First-principles data

* tetragonal SiS2 in I-42d: LDA a 5.368 Å, lattice parameter c 8.651 Å, calculated density 2.457 g/cc, average distance from each atom to its closest neighbor 2.132 Å, shortest S nearest-neighbour distance 2.132 Å, d_max from S to its first coordination shell 2.132 Å; vs experiment: a = 5.42, c = 8.718 Å (X-ray diffraction); SiS2 (orthorhombic, Ibam): density 2.02 g/cm³
* trigonal Co3Cu2 in P-3m1, +1.2% uniaxial strain along [0001]: PBEsol a 2.465 Å, lattice parameter c 20.52 Å, calculated density 9.348 g/cc, average distance from each atom to its closest neighbor 2.439 Å, shortest Co nearest-neighbour distance 2.415 Å, d_max from Co to its first coordination shell 2.545 Å
* SrAl2SnO6 in I-42m, at 4 GPa: r2SCAN a 5.231 Å, lattice parameter c 7.387 Å, calculated density 5.854 g/cc, average distance from each atom to its closest neighbor 1.970 Å, shortest O nearest-neighbour distance 1.847 Å, d_max from O to its first coordination shell 2.094 Å
* YVGe3 in Cmmm: PBE a 4.020 Å, b lattice parameter 24.01 Å, lattice parameter c 4.113 Å
* tetragonal BaCdSb2 in I4/mmm, -1.5% biaxial strain in the (001) plane: PBEsol a 4.458 Å, lattice parameter c 24.31 Å, calculated density 6.783 g/cc, average distance from each atom to its closest neighbor 3.114 Å, shortest Ba nearest-neighbour distance 3.481 Å, d_max from Ba to its first coordination shell 4.022 Å; vs experiment: unstrained BaCdSb2 (SrZnBi2 type, I4/mmm): a = 4.558, c = 24.16 Å (single crystal, X-ray diffraction), density 6.56 g/cm³ (single crystal, X-ray density, X-ray diffraction)
* trigonal Cd3S4Se2Zn3 in P3m1, -3% biaxial strain in the (0001) plane: PBE a 3.952 Å, lattice parameter c 20.63 Å, calculated density 4.877 g/cc, average distance from each atom to its closest neighbor 2.431 Å, shortest Zn nearest-neighbour distance 2.341 Å, d_max from Zn to its first coordination shell 2.465 Å
* orthorhombic O4TiZr in Pmma, -0.75% uniaxial strain along [010]: PBEsol a 3.897 Å, b lattice parameter 3.850 Å, lattice parameter c 10.20 Å, calculated density 4.410 g/cc, average distance from each atom to its closest neighbor 1.979 Å, shortest Zr nearest-neighbour distance 2.014 Å; vs experiment: unstrained O4TiZr (orthorhombic, Pbcn): density 5.15 g/cm³ (theoretical density from unit cell)
* orthorhombic C2VW in Pmm2: PBEsol a 2.759 Å, b lattice parameter 2.854 Å, lattice parameter c 4.932 Å, calculated density 11.07 g/cc, average distance from each atom to its closest neighbor 2.137 Å
* LiCaAgAl in F-43m, at 2.5 GPa: PBEsol a 6.650 Å, calculated density 4.108 g/cc, average distance from each atom to its closest neighbor 2.879 Å, shortest Li nearest-neighbour distance 2.879 Å, d_max from Li to its first coordination shell 2.879 Å, relative change in volume ΔV/V0 -4.681 %
* monoclinic GeO8Si2Sn in Pm: PBEsol a 4.362 Å, b lattice parameter 2.870 Å, lattice parameter c 8.894 Å, calculated density 5.599 g/cc, average distance from each atom to its closest neighbor 1.835 Å, lattice angle β of the conventional cell 90.09 degrees
* orthorhombic CdTe5 in Pmna: PBEsol a 7.865 Å, b lattice parameter 6.090 Å, lattice parameter c 7.700 Å, calculated density 6.758 g/cc, average distance from each atom to its closest neighbor 2.995 Å
* tetragonal scheelite BiO4V: PBEsol a 5.112 Å, lattice parameter c 11.57 Å, calculated density 7.117 g/cc, average distance from each atom to its closest neighbor 1.843 Å, shortest Bi nearest-neighbour distance 2.422 Å, d_max from Bi to its first coordination shell 2.459 Å; vs experiment: a = 5.147, c = 11.722 Å (tetragonal scheelite type); BiO4V (pucherite, Pbcn): density 6.63 g/cm³ (calculated from unit cell, X-ray)
* tetragonal Ruddlesden-Popper Hf2O7Sr3, -1.6% biaxial strain in the (001) plane: r2SCAN a 4.042 Å, lattice parameter c 21.09 Å, calculated density 7.053 g/cc, average distance from each atom to its closest neighbor 2.174 Å, shortest Hf nearest-neighbour distance 2.021 Å, d_max from Hf to its first coordination shell 2.096 Å
* Rb2MnI6O18 in R-3: PBE+U a 11.61 Å, lattice parameter c 11.70 Å
* rhombohedral IrMnO6Sr3 in R-3c: PBE+U a 9.725 Å, lattice parameter c 11.41 Å
* cubic AgGaMgPt in F-43m, at 8 GPa: PBEsol a 6.217 Å, calculated density 10.97 g/cc, average distance from each atom to its closest neighbor 2.692 Å, shortest Pt nearest-neighbour distance 2.692 Å, d_max from Pt to its first coordination shell 2.692 Å, relative change in volume ΔV/V0 -5.367 %
* zincblende GaSb in F-43m, at 3 GPa: PBEsol a 6.008 Å, calculated density 5.864 g/cc, average distance from each atom to its closest neighbor 2.602 Å, average Sb-site bond length (4 nearest neighbors) 2.602 Å; vs experiment: GaSb (F-43m) at ambient pressure: a = 6.096 Å (300 K), density 5.61 g/cm³ (300 K)
* tetragonal CuInO in P-42m: PBE a 4.404 Å, lattice parameter c 11.11 Å, calculated density 5.994 g/cc, average distance from each atom to its closest neighbor 2.028 Å
* rhombohedral AlInMgO4 in R3m, at 2 GPa: PBEsol a 3.269 Å, lattice parameter c 25.05 Å, calculated density 4.944 g/cc, average distance from each atom to its closest neighbor 1.936 Å, shortest O nearest-neighbour distance 1.854 Å, d_max from O to its first coordination shell 2.167 Å
* rhombohedral F6LiP in R-3, +2% biaxial strain in the (0001) plane: PBE a 5.168 Å, lattice parameter c 12.71 Å, calculated density 2.574 g/cc, average distance from each atom to its closest neighbor 1.690 Å, shortest P nearest-neighbour distance 1.633 Å, d_max from P to its first coordination shell 1.633 Å; vs experiment: unstrained F6LiP (R-3): a = 4.932, c = 12.658 Å (single crystal, single-crystal XRD), density 2.84 g/cm³
* monoclinic NaSb in P2_1/c: PBEsol a 6.700 Å, b lattice parameter 6.328 Å, lattice parameter c 12.34 Å, calculated density 4.138 g/cc, average distance from each atom to its closest neighbor 3.035 Å, lattice angle β of the conventional cell 117.3 degrees; vs experiment: a = 6.8, b = 6.34, c = 12.48 Å (experimental cell quoted from Crystal Structures 1, on the paper's own axes), density 4.03 g/cm³ (monoclinic, calculated density)
* trigonal BiGeSb3Te7 in P3m1, -2.4% biaxial strain in the (0001) plane: rev-vdW-DF2 a 4.222 Å, lattice parameter c 24.36 Å, calculated density 6.803 g/cc, average distance from each atom to its closest neighbor 3.018 Å, shortest Ge nearest-neighbour distance 2.975 Å, d_max from Ge to its first coordination shell 2.979 Å
* GeSi2O6 in C2, +0.5% biaxial strain in the (001) plane: r2SCAN a 8.694 Å, b lattice parameter 4.927 Å, lattice parameter c 5.485 Å, calculated density 3.177 g/cc, average distance from each atom to its closest neighbor 1.631 Å, shortest Si nearest-neighbour distance 1.614 Å
* orthorhombic HfO5W in Pmn2_1, +1% biaxial strain in the (100) plane: r2SCAN a 3.812 Å, b lattice parameter 3.965 Å, lattice parameter c 13.34 Å, calculated density 7.287 g/cc, average distance from each atom to its closest neighbor 1.893 Å, shortest Hf nearest-neighbour distance 1.984 Å